Simulation summary

| crystal | space group | system | method | remark | result | observed |
|---|---|---|---|---|---|---|
| LaPtZn | P-6m2 | - | optB88-vdW | - | computed E_g 0.00 eV | - |
| MgCuZnCdSe4 | I-4 | - | BEEF-vdW | - | volume 25.8 A^3/atom | - |
| Cs2Pb2Br3Cl3 | Cm | - | DFT (LDA) | doubtful: it relaxed to a cell whose proportions differ from the given one's by over 8% | polycrystalline longitudinal sound velocity 2.669 km s⁻¹; S-wave velocity of the polycrystalline material 1.339 km s⁻¹; Debye temperature from elastic wave velocities 140.1 K | - |
| cadmoselite (CdSe) | - | - | GW (G₀W₀@PBEsol) | - | computed E_g 1.23 eV | band gap 1.8 eV (hexagonal) |
| Rb2ScAgCl6 | Fm-3m | - | DFT-r2SCAN | - | frequency of the lowest Γ-point optical mode (negative values denote imaginary frequencies) -37.79 1/cm | - |
| MgHf2Rh | P4mm | at 6 GPa | DFT-PBEsol | - | volume 17.7 A^3/atom | - |
| HfSn2Se6 | R-3 | at 2 GPa | r2SCAN+D3(BJ) | - | frequency of the lowest Γ-point optical mode (negative values denote imaginary frequencies) 32.62 1/cm | - |
| SrCuYSe3 | P21/m | - | DFT-PBEsol | - | Debye temperature from elastic wave velocities 264.9 K | - |
| NaFeS3 | R-3 | +1% biaxial strain in the (0001) plane | DFT-r2SCAN | - | volume 19.3 A^3/atom | - |
| Ta3W2Co | P4/mmm | - | DFT (LDA) | - | DOS within ~0.2 eV of E_F 0.882 states/eV per atom | - |
| C15 TaV2 | - | - | DFT-HSE06 | - | DOS within ~0.4 eV of E_F 1.151 states/eV per atom | - |
| Sc6Al2CN | Fm-3m | +2.4% uniaxial strain along [111] | DFT-HSE06 | - | DOS within ~0.2 eV of E_F 0.266 states/eV per atom | - |
| InBPSb | Pmm2 | - | vdW-DF-cx | - | DOS within ~0.2 eV of E_F 0.221 states/eV per atom | - |
| KZn4P3 | R-3m | - | DFT-PBEsol | - | volume 19.4 A^3/atom | volume 20.19 Å³/atom (200 K, diffraction) |
| Mg4AlNbO8 | F-43m | - | PET-MAD-S 1.6 (machine-learned potential) | - | polycrystalline longitudinal sound velocity 8.284 km s⁻¹; S-wave velocity of the polycrystalline material 4.628 km s⁻¹; Debye temperature from elastic wave velocities 702.0 K | - |
| NbWV4 | F-43m | - | DFT-r2SCAN | - | DOS within ~0.2 eV of E_F 0.412 states/eV per atom | - |